Calculated properties

| crystal | space group | system | functional | remark | result | measured |
|---|---|---|---|---|---|---|
| Ca₂Nb₂O₇ | Fd3̄m | -1% biaxial strain parallel to (110) | MACE-MPA-0+D3(BJ) (machine-learned potential) | - | E_strained − E_unstrained 2.443 meV/atom; average of the two in-plane principal stresses (tension taken as positive) -2.988 GPa | - |
| AlTaO₄ | I4₁/amd | - | GGA-PBEsol | - | cell length a 6.398 Å; lattice parameter c 6.199 Å; ρ 7.118 g/cm³; average nearest-neighbor distance ⟨d_NN⟩ 1.779 Å | AlTaO4 (alumotantite, Pbcn): density 7.47 g/cm³ |
| Ge₂Sb₂Se₅ | Cm | - | WC | doubtful: the gap is so narrow that the bands may be crossed or inverted | theoretical lowest direct band-gap energy E_dir 0.120 eV | - |
| SrAl₂ZrO₆ | P4/mmm | - | SevenNet-0 (machine-learned potential) | - | V/N 10.4 Å³/atom | - |
| In₂GaAlN₄ | Ama2 | - | B3LYP | doubtful: it includes the strain energy of another functional's geometry | relative energy vs. I4̄ ordering 27.96 meV/atom | - |
| wurtzite HgS | - | - | GGA-PBEsol | doubtful | c44 11.03 GPa; Poisson's ratio (Voigt–Reuss–Hill average) 0.401; longitudinal acoustic velocity (polycrystalline average) 3.207 km s⁻¹; transverse sound velocity v_t of the polycrystalline aggregate 1.302 km s⁻¹; θ_D from the mean sound velocity 148.2 K | HgS (cinnabar, P3121): longitudinal speed of sound 2.4 km/s, transverse speed of sound 1.27 km/s; HgS (phase not stated): Debye temperature 152 K (calorimetric, extrapolated to 0 K) |
| ZrMo3C2N2 | P-3m1 | - | GGA-PBEsol | - | formation enthalpy -0.34 eV atom⁻¹ | - |
| wurtzite InAs | P63mc | - | GGA-PBE | - | V/N 29.6 Å³/atom | InAs (F-43m): volume 27.79 Å³/atom (diffraction) |
| TiO₂ | P6₄22 | -1% biaxial strain parallel to (0001) | MS2 | - | theoretical lowest direct band-gap energy E_dir 3.885 eV | unstrained TiO2 (anatase, I41/amd): smallest direct gap 3.5 eV |
| SrTiO₃ | Imma | -2.4% biaxial strain parallel to (001) | PW91 | - | theoretical E_g 1.96 eV | unstrained SrTiO3 (perovskite, Pm-3m): band gap 3.3 eV |
| tetragonal SrCuO₂ | - | - | SevenNet-l3i5 (machine-learned potential) | - | V/N 13.6 Å³/atom | - |
| AgCuAl₃ | P3m1 | - | PET-OMat-S (machine-learned potential) | - | isotropic shear modulus μ (Hill approximation) 21.05 GPa; VRH-averaged elastic modulus E 58.52 GPa; c11 127.7 GPa; c12 81.28 GPa; c13 58.20 GPa; c33 146.7 GPa | - |
| Li4ZnGeO4 | C2/m | - | GGA-PBEsol | - | formation enthalpy -1.50 eV atom⁻¹ | - |
| TiMoSe₂S₂ | P6̄m2 | - | LDA | - | average DOS within approximately ±0.2 eV of the Fermi level 0.239 states/eV per atom | - |
| CuAlCr₄S₈ | F4̄3m | -2% biaxial strain parallel to (111) | GGA-PBEsol | - | net magnetic moment μ 0.85 Bohr magnetons per atom | - |
| Ta2Si | I4/mcm | +2% biaxial strain in the (100) plane, other dimensions held | GGA-PBEsol | - | N(E_F) 0.525 states/eV per atom | - |
| Ga₃AlN₂Sb₂ | Cm | - | GGA-PBEsol | - | formation enthalpy -0.05 eV atom⁻¹ | - |
| PdP₂ | C2/c | - | LDA | - | wavenumber of the lowest-lying optical phonon at the Brillouin zone centre (negative if imaginary) 116.3 cm⁻¹ | - |
| LuYAl₂O₆ | P4/mmm | - | GGA-PBE | - | V/N 10.0 Å³/atom | - |
| ordered In₀.₇₅Al₀.₂₅N | C2/m | +1% [010] uniaxial strain | GGA-PBE | - | E_strained − E_unstrained 0.935 meV/atom; uniaxial stress (+ tensile, − compressive) 2.641 GPa | - |
| Ga₃Al₃P₅As | Pmm2 | - | PBE+D3(BJ) | - | theoretical lowest direct band-gap energy E_dir 1.541 eV | - |
| NiSi2 | Fm-3m | - | GGA-PBE | - | average DOS within approximately ±0.2 eV of the Fermi level 0.298 states/eV per atom; mean carrier speed at the Fermi energy 6.910 10⁵ m/s; isotropic shear modulus μ (Hill approximation) 47.19 GPa; VRH-averaged elastic modulus E 127.6 GPa; c11 178.8 GPa; c12 125.7 GPa | - |
| Eu₄HgSnS₆ | P3̄m1 | - | GGA-PBE | - | V/N 25.3 Å³/atom | - |
| Co₃Ag | Pmmm | - | r²SCAN | - | net magnetic moment μ 1.40 Bohr magnetons per atom | - |